Calculated properties

When the (11-20) surface of FrKCl2 (R-3m) (9.3 Å film) is calculated with DFT-HSE06, the calculated lowest direct bandgap is 5.207 eV.

When the (001) surface of Pb2CdS3 (Cmcm) (11.7 Å film) is calculated with HSE12, the calculated lowest direct bandgap is 2.453 eV.

We ran HISS on the (11-20) surface of rubidium hexafluorobismuthate (RbBiF6) (R-3) (15.7 Å film) and found that its calculated lowest direct bandgap is 6.252 eV.

When the (100) surface of Pb2SeTe (Pmn21) (9.1 Å film) is calculated with HISS, the calculated lowest direct bandgap is 1.532 eV. As measured, bulk PbSe0.5Te0.5 (alloy, Fm-3m) has a band gap of 0.3 eV (300 K, optical gap).